Calculated properties

We ran HSE06 hybrid DFT on LaYTl2S4 in P2/m and found that its calculated largest gap near EF is 2.251 eV and its calculated ε(lowest unoccupied) − ε(highest occupied) is 2.251 eV. When Cl_S (2-fold site) in In5As3S3 in No. 6 (1/9 substitution) is calculated with HSE06 hybrid DFT, the calculated largest gap near EF is 0.746 eV and the calculated ε(lowest unoccupied) − ε(highest occupied) is 0.000 eV. When the (100) surface plane of BaPdInSn2 in No. 107 (7.3 Å thin film) is calculated with HSE06 hybrid DFT, the calculated bandgap energy is 0.0 eV. We ran r2SCAN+SOC on neutral Ag_In (5-fold site) in Ba2AgIn3Sn4 in No. 115 (30-atom host supercell, chemical potentials taken from the elemental phases) (remark: doubtful: it includes the strain energy of another functional's geometry) and found that its defect formation energy is -0.3 eV. When the (010) surface plane of Co4Pt3Ni in No. 71 (9.3 Å thin film) is calculated with HISS (remark: doubtful: the cells may be in different spin or electronic states, so their differences needn't come from the stated change), the DOS near EF (about ±0.2 eV) is 0.234 states/eV per atom, the spin polarization near EF is -3.69 % and the largest single-site spin moment (m_max) is 2.525 Bohr magnetons. We ran HSE06 hybrid DFT on neutral Pt_Co in CoPt4 in No. 139 (25 atoms per supercell) (remark: doubtful) and found that its total magnetic moment per cell is 16.2 Bohr magnetons. When the (10-10) surface of YScN2 in R-3m (3.8 Å film) is calculated with HSE12 (remark: doubtful: it includes the strain energy of another functional's geometry), the surface formation energy is 2.0 J m-2. We ran r2SCAN meta-GGA on Zr2CoNiBi2 in No. 115 and found that its DOS near EF (about ±0.4 eV) is 0.481 states/eV per atom, its Hill shear modulus is 61.45 GPa, its Hill Young's modulus EH is 158.1 GPa, its VRH Poisson's ratio is 0.286, its isotropic aggregate VP is 4.541 km s⁻¹ and its isotropic aggregate VS is 2.485 km s⁻¹. When Mn3WO6 in No. 146 is calculated with AM05, the largest single-site spin moment (m_max) is 4.427 Bohr magnetons. In experiments on it, the ordered moment is 4.2 μB (Ni3TeO6-type, for Mn, 5 K, neutron powder diffraction). When neutral Va_S (site 1 of 2) in TlFeS2 in No. 12 (32 atoms per supercell) is calculated with r2SCAN+rVV10, the spin polarization near EF is 69.21 %, the total magnetic moment per cell is 26 Bohr magnetons and the largest single-site spin moment (m_max) is 3.211 Bohr magnetons. We ran DFT (PBEsol) on Na2PtTe2 in No. 36 and found that its atomic volume is 27 Å^3/atom. We ran r2SCAN meta-GGA on neutral Va_P (site 5 of 6) in In5Ga3P6As2 in No. 6 (32 atoms per supercell) and found that its mean outward relaxation of the nearest neighbours around the defect is -0.103 angstrom and its greatest distance moved by any host atom is 0.548 angstrom. We ran BLYP on TiCu2F8 in No. 164 and found that its DOS near EF (about ±0.4 eV) is 0.980 states/eV per atom, its spin polarization near EF is -28.00 % and its largest single-site spin moment (m_max) is 0.324 Bohr magnetons. When Ti2AlN in No. 160 is calculated with vdW-DF-cx, the DOS near EF (about ±0.4 eV) is 0.451 states/eV per atom. We ran DFT (PBEsol) on a (10-10)-cut slab of MgCd3Zn2S6 (~12 Å slab cut parallel to {11-20} of the hexagonal parent structure, with O occupying the outermost S sites) and found that its electron affinity (EA) is 4.1 eV. When a 2D slab of WMoS3Se in No. 12 (3-layer stack) is calculated with vdW-DF-cx (remark: doubtful), the ionisation energy is 5.1 eV.